Simulation summary

At the PET-OMAD-S (machine-learned potential) level, RbAg3Cl4 (space group Pm-3m) shows a Debye temperature derived from elastic moduli of 169.0 K.
At the PBE0@PBE level, CdPdF6 (space group R-3) (cell parameters taken from CdSnF6) shows a computed bandgap of 4.54 eV.
At the HSE06@PBE level, cristobalite-type boron phosphate (+1.5% biaxial strain parallel to (110), zero out-of-plane strain) shows a computed smallest direct gap of 9.553 eV.
At the PBEsol level, NaInSe2 (space group R-3m) shows an electron effective mass m* of 0.34 mₑ.
At the PBEsol level, AgCo2Ge (space group Fm-3m) (on the lattice of LiCo2Ge) shows a magnetic moment per atom of 0.00 μ_B/atom.
At the PBEsol level, CdZnS2 (space group P-4m2) (-2.4% isotropic strain within the (001) plane) (remark: without LO-TO splitting) shows a top zone-centre optical mode of 318 1/cm.
At the PBEsol level, alpha-quartz beryllium fluoride (space group P3121) shows a mean atomic volume of 11.5 Å3/atom. As measured, it has a volume of 11.21 Å³/atom (100 K, diffraction).
At the PBEsol level, Cd2HgS3 (space group I-4m2) shows a lattice parameter a of 4.142 Å, a lattice parameter c of 17.51 Å, a mass per unit volume of 5.765 g/cm3 and a mean nearest-neighbour distance of 2.530 Å.